Calculated properties

| Formula | Space group | Case | Functional | Volume [Å³/atom] | lab value |
|---|---|---|---|---|---|
| FeB | Pnma | -1.5% biaxial strain in the (001) plane | MACE-MPA-0 (machine-learned potential) | 7.7 | unstrained FeB (Pnma): volume = 8.23 Å³/atom (300 K, diffraction) |
| CsCaMn4As4 | P4/mmm | - | DFT (PBE) | 22.1 | - |
| TiO₂ | P3₁21 | - | MACE-MPA-0 (machine-learned potential) | 19.7 | TiO2 (P42/mnm): volume = 10.40 Å³/atom (diffraction) |
| BiSbTe₃ | R3m | - | DFT-LDA | 31.9 | - |
| Ga₄Al₄N₇As | Pm | at p = 3 GPa | DFT (PBE) | 12.2 | - |
| RuCoSi4 | R-3m | at 2.5 GPa | DFT (PBEsol) | 13.4 | - |
| Ag₃Sb | Pm3̄m | - | DFT-LDA | 17.9 | Ag3Sb (Pmm2): volume = 18.69 Å³/atom (diffraction) |
| MgMn₂NiB₂ | P6₄22 | - | DFT (PBE) | 10.8 | - |
| SrHfCO | R3m | -1.6% isotropic strain within the (0001) plane | PET-OMat-S (machine-learned potential) | 14.8 | - |
| VSnS₄ | Cmmm | - | DFT (PBEsol) | 20.2 | - |
| SnSiO4 | I-4 | - | PET-OMat-S (machine-learned potential) | 18.4 | - |
| Pb₂SnTiS₆ | Amm2 | at p = 1 GPa | PET-MAD-S 1.6 (machine-learned potential) | 26.8 | - |
| MnCo3B4O12 | R-3 | - | PBE+U | 8.9 | - |
| MnCo₄Ni₃ | P4̄m2 | +3% isotropic strain within the (100) plane | MEAM (force field) | 11.4 | - |
| AgAuO | Cmme | - | DFT (PBEsol) | 17.1 | - |
| hexagonal-diamond Ge | P63/mmc | at 1.5 GPa | AM05 | 22.7 | Ge (Fd-3m) at ambient pressure: volume = 22.63 Å³/atom (diffraction) |
| Mg₃CO | Cmme | at p = 4 GPa | DFT-LDA | 13.0 | - |
| Cu₂HgHfS₄ | I4̄2m | - | DFT (PBEsol) | 20.6 | - |
| ScNi₄Ge₂ | P4₂/mnm | - | DFT (PBE) | 13.5 | - |
| TiGe₂O₆ | C222 | - | MACE-MPA-0 (machine-learned potential) | 18.0 | - |
| L10 CoPt | - | - | DFT (PBEsol) | 12.9 | volume = 13.34 Å³/atom (diffraction) |
| ordered PdSe₀.₇₅S₁.₂₅ | R3 | +3% isotropic strain within the (101̄0) plane | DFT (PBEsol) | 18.2 | - |
| Ge₅Si₂C | P3m1 | [112̄0] axis strained uniaxially by +3% | DFT (PBEsol) | 19.7 | - |
| B2 FeAl | - | [001] axis strained uniaxially by +1% | DFT (PBE) | 11.9 | unstrained FeAl (Pm-3m): volume = 12.32 Å³/atom (diffraction) |
| SnGeSi2O8 | P2/m | -1.2% biaxial strain in the (001) plane | DFT (PBE) | 9.4 | - |
| B2 AuLi | - | - | PET-OMat-S (machine-learned potential) | 15.2 | - |
| Sn3Zr3N8 | Imm2 | - | MACE-MPA-0 (machine-learned potential) | 13.8 | - |
| W₃Ag | Cmmm | at p = 4.5 GPa | PET-OMat-S (machine-learned potential) | 16.2 | - |
| Nb₃Ni₂Al₇ | Fmmm | - | PET-OMat-S (machine-learned potential) | 15.5 | - |
| B20 CoGe | P2₁3 | - | PET-OMAD-S (machine-learned potential) | 11.9 | - |
| AgIr3Ni2 | P3m1 | - | r2SCAN meta-GGA | 13.7 | - |
| ordered AlP₀.₅As₀.₅ | P4̄m2 | - | GFN1-xTB (tight binding) | 21.5 | - |